Calculated properties

Formula	Symmetry	Case	Theory	Remark	Result	observed
TaWSe4	#187	-	LDA (VWN)	-	mean density of states in a window of roughly ±0.2 eV centred on EF 0.424 states/eV per atom	-
α-GaN	-	-	PET-OMAD-S (machine-learned potential)	-	isotropic shear modulus μ (Hill approximation) 102.4 GPa; polycrystalline Young's modulus (Hill) 258.8 GPa; elastic constant C11 333.5 GPa; elastic constant C12 130.2 GPa; elastic constant C13 86.33 GPa; elastic constant C33 366.8 GPa	shear modulus = 121 GPa (hexagonal, Voigt average of measured single-crystal stiffnesses), Young's modulus = 295 GPa (nanoindentation), C11 = 390 GPa (single crystal, 300 K), C12 = 145 GPa (single crystal, 300 K), C13 = 106 GPa (wurtzite, single crystal, bulk), C33 = 390 GPa (wurtzite, 298 K)
CoAuSe4	#14	+1% biaxial strain in the (001) plane	GGA-PBE	-	mean density of states in a window of roughly ±0.4 eV centred on EF 0.539 states/eV per atom; strain energy 1.473 meV per atom; half-trace of the in-plane stress tensor (compression negative) 1.226 GPa	-
Fe7Co	#10	-	GGA-PBEsol	doubtful: it includes the strain energy of another functional's geometry	formation enthalpy 0.00 eV atom⁻¹	-
2H-AlP	-	-	SevenNet-l3i5 (machine-learned potential)	-	volume per atom 20.9 Å3/atom	-
ScNbH2	#47	+2.4% uniaxial strain along [100]	GGA-PBEsol	-	mean density of states in a window of roughly ±0.2 eV centred on EF 0.485 states/eV per atom; average band velocity magnitude at EF 3.106 10⁵ m/s; strain energy 4.232 meV per atom; σ_uniaxial (tensile > 0) 4.653 GPa	-
AuAlCr4S8	#216	-	GGA-PBE	-	net spin moment 0.86 μ_B/atom	-
CoSi	#194	-	GGA-PBE	-	volume per atom 14.9 Å3/atom	-
La2Si2O7	#227	-2.4% uniaxial strain along [001]	MACE-MPA-0+D3(BJ) (machine-learned potential)	-	strain energy 5.194 meV per atom; σ_uniaxial (tensile > 0) -6.139 GPa	-
Li2HgI4	#82	-	GGA-PBE	-	conduction-band effective mass 0.47 m_e	-
CrMnP2S6	#5	+1.5% biaxial strain in the (001) plane, other dimensions held	rev-vdW-DF2	-	maximum site-projected spin moment 3.968 Bohr magnetons; strain energy 3.825 meV per atom; half-trace of the in-plane stress tensor (compression negative) 2.284 GPa	-
WZrS4	#187	-	GFN1-xTB (tight binding)	doubtful: it relaxed to a cell whose proportions differ from the given one's by over 8%	volume per atom 19.0 Å3/atom	-
ZrMoS4	#8	-	GFN1-xTB (tight binding)	doubtful: it relaxed to a cell whose proportions differ from the given one's by over 8%	bulk modulus 50 GPa	-
CsAg2In2As3	#115	+1.5% biaxial strain in the (001) plane	SevenNet-0 (machine-learned potential)	without LO-TO splitting	highest-frequency Γ mode without LO–TO splitting 163 1/cm	-
ordered Sc0.25Ga0.75N	#221	+1.5% biaxial strain in the (110) plane, other dimensions held	SevenNet-l3i5 (machine-learned potential)	-	softest optical mode frequency at q = 0 (negative if unstable) -137.4 1/cm	-
BaMnOF4	#43	-	PBE+U	-	maximum site-projected spin moment 2.890 Bohr magnetons	-